Computed values

r²SCAN run on BaSrCrRuO6 (space group P63mc) finished: V/N = 12.9 Å³/atom
r²SCAN run on KNa4PI2 (space group R-3m) finished: V/N = 34.4 Å³/atom
r²SCAN run on PrCoSnH2 (space group P63/mmc, #194) finished: V/N = 14.4 Å³/atom
r²SCAN run on Mg2Cr5C3 (space group R-3m, #166) finished: V/N = 12.5 Å³/atom
r²SCAN run on LaRhWO6 (space group P21/c, #14), spin-restricted finished: V/N = 12.6 Å³/atom
r2SCAN+U run on InAl2TiO6 (space group P1) finished: V/N = 9.9 Å³/atom
r²SCAN run on RuCuZn2 (space group Cmcm, #63) finished: V/N = 12.9 Å³/atom
r2SCAN+rVV10 run on ScTaO3S (space group C2/m, #12) finished: V/N = 13.3 Å³/atom
r²SCAN run on CaRu2O6 (space group P-31m, #162) finished: V/N = 12.7 Å³/atom
r2SCAN+rVV10 run on BiScO2 (space group P-1) finished: V/N = 18.8 Å³/atom
r2SCAN+rVV10 run on PdOsS3 (space group P2/m, #10) finished: V/N = 16.8 Å³/atom
r2SCAN+rVV10 run on RuSnSi2As5 (space group P21/c) finished: V/N = 20.6 Å³/atom
r²SCAN run on TiCu3Au2 (space group Pmm2) finished: V/N = 14.6 Å³/atom
r²SCAN run on Ca3Zr4As3 (space group P4/nmm, #129) finished: V/N = 23.4 Å³/atom
r2SCAN+U+rVV10 run on Fe2O3 (space group C2/m, #12) finished: V/N = 10.6 Å³/atom [measured: Fe2O3 (R-3c): volume 10.06 Å³/atom (diffraction)]
r²SCAN run on Nb3Mn3BeSiP (space group P-6) finished: V/N = 13.8 Å³/atom